SiCO4 [C2221], (110) surface, 9.0 Å film | PBE+D3 | electron affinity χ 4.32 eV
Bi2Te3 (bismuth(III) telluride) [No. 166], atomically thin sheet, number of layers: 1 | r2SCAN+rVV10 | electron affinity χ 4.33 eV [experimental value: Bi2Te3 (R-3m): electron affinity 5.2 eV]
Cd2PI [No. 156], (11-20)-oriented surface, thickness t = 8.7 Å | revTPSS | electron affinity χ 3.71 eV
ordered Sc0.5Ga0.5N [No. 156], (11-20)-oriented surface, thickness t = 5.1 Å | vdW-DF-C09 | electron affinity χ 2.85 eV
2H-zinc(II) sulfide, (11-20)-oriented surface, thickness t = 5.8 Å | HSE06@PBE | electron affinity χ 3.12 eV [experimental value: ZnS (phase not stated): electron affinity 3.8 eV]
Ga5P2As3 [Imm2], (100) surface, 7.9 Å film | PBEsol+D3 (remark: doubtful: the k-points may have missed a band edge, or a crossing of bands) | electron affinity χ 4.05 eV
γ-gallium(II) selenide, atomically thin sheet, 4-layer slab | HSE06@PBE (remark: doubtful) | electron affinity χ 3.77 eV [experimental value: GaSe (phase not stated): electron affinity 3.35 eV]
CdZnO2 [R3m], (11-20) surface, 8.3 Å film | LDA | electron affinity χ 5.22 eV
ordered GaP0.5As0.5 [No. 156], (11-20)-oriented surface, thickness t = 5.9 Å | PBEsol | electron affinity χ 4.59 eV
WSeTe [No. 186], atomically thin sheet, 3-layer slab | HSE06@PBE (remark: doubtful: the step to a band edge, which was taken from another method's bands, may not hold here) | electron affinity χ 2.92 eV
KAg2AsO4 [I-42m], (100) surface, 5.9 Å film | PBEsol | electron affinity χ 4.42 eV
orthorhombic calcium chloride [No. 58], (010)-oriented surface, thickness t = 6.5 Å | HSE06@PBE | electron affinity χ 2.07 eV
GeO2 (germanium oxide), (001)-cut slab, with a thickness of about 7 Å | HSE06@PBE | electron affinity χ 6.49 eV
ordered Na0.5Li0.5C [No. 44], (100)-oriented surface, thickness t = 8.1 Å | r2SCAN+D3(BJ) | electron affinity χ 0.85 eV
BiSbSeTe2, neutral bismuth on the antimony site in a sheet, 20-atom supercell | HSE06 | electron affinity χ 4.44 eV
ScTlS2 [P63/mmc], (11-20) surface, 5.7 Å film | r²SCAN | electron affinity χ 2.86 eV
cubic strontium chloride, (110)-oriented surface, thickness t = 22.0 Å | SCAN | electron affinity χ 1.15 eV
zinc-blende silicon carbide, (110)-oriented surface, 7.7 Å slab, dangling bonds saturated with H | PBE | electron affinity χ 3.04 eV
ZrPI, neutral zirconium vacancy in a sheet, 36-atom supercell | PBEsol (remark: doubtful) | electron affinity χ 5.05 eV
GeSb2Se2Te2 [No. 160], atomically thin sheet, number of layers: 1 | rVV10 (remark: doubtful) | electron affinity χ 5.61 eV
WSeS (tungsten sulfoselenide) [No. 12], atomically thin sheet, 4-layer slab | LDA | electron affinity χ 4.15 eV
β-gallia [No. 12], (100)-oriented surface, thickness t = 11.9 Å | PBEsol | electron affinity χ 4.86 eV [experimental value: electron affinity 4 eV (single crystal, (100) face, photoemission spectroscopy)]
ordered ZnSe0.2Te0.8 [No. 44], (100)-oriented surface, thickness t = 4.2 Å | PBEsol | electron affinity χ 3.03 eV
Zn2MgS3 [No. 8], (010)-oriented surface, thickness t = 11.5 Å | SCAN | electron affinity χ 2.96 eV